crystal, space group, system, functional, remark, result, measured
monoclinic ordered Ga0.75Al0.25N, Cm, -, DFT-PBEsol, -, direction-averaged hole mass mh (harmonic mean) 0.493 mₑ, -
tetragonal CoLaGe, P4/nmm, "-2.25% biaxial strain parallel to (001), zero out-of-plane strain", rVV10, -, net magnetization 0.12 Bohr magnetons per atom, -
Sc4AgNi2Mg, R-3m, -, PET-OMat-S (machine-learned potential), -, elastic modulus C44 16.43 GPa; Poisson's ratio (Hill) 0.384; isotropic aggregate VP 4.647 km s⁻¹; transverse acoustic velocity vT in polycrystalline form 2.016 km s⁻¹; elastic Debye temperature θD 256.4 K, -
MoO3, Cmcm, +2% uniaxial strain along [100], evGW@r2SCAN, -, theoretical minimum direct band gap 1.788 eV, "MoO3 (orthorhombic alpha-MoO3, Pnma): smallest direct gap = 3.2 eV (nanostructure, diffuse reflectance spectroscopy)"
L12 FeNi3, Pm-3m, +1.5% equibiaxial strain in (111), MACE-MPA-0 (machine-learned potential), -, volume 11.4 Å3/atom, unstrained FeNi3 (Pm-3m): volume = 11.14 Å³/atom (diffraction)
cubic SiN2, Pa-3, -, SCAN+rVV10, doubtful, direction-averaged hole mass mh (harmonic mean) 0.710 mₑ, -
CrB-type YGe, Cmcm, -, optB88-vdW, -, volume 23.3 Å3/atom, -
tetragonal Al3CuAs2S2, P-4m2, -, DFT-PBEsol, doubtful, average high-frequency dielectric constant 8.256; long-wavelength refractive index n∞ averaged over polarisation directions 2.873, -
C18H12AgS12, P-1, -, r2SCAN+D3(BJ), -, "D_calc 2.192 g/cm³; mean nearest-neighbour (NN) spacing 1.377 Å; lattice parameter a 6.390 Å; cell parameter along the b axis 7.267 Å; unit-cell edge length c 12.20 Å; ⟨dNN⟩ (Ag site, 4-fold coordination) 2.469 Å", -
monoclinic C18H8N4Te2, C2/m, under 1 GPa, HISS, -, theoretical band gap 0.00 eV, -
CdMnGe, P4/nmm, on the lattice of CdMnSi, r2SCAN+rVV10, doubtful, max. atomic spin moment ms 2.662 μ_B, -
PrPtPdIn, P63mc, -, MS-PBEl, doubtful: it includes the strain energy of another functional's geometry, formation energy from the elements -0.93 eV per atom, -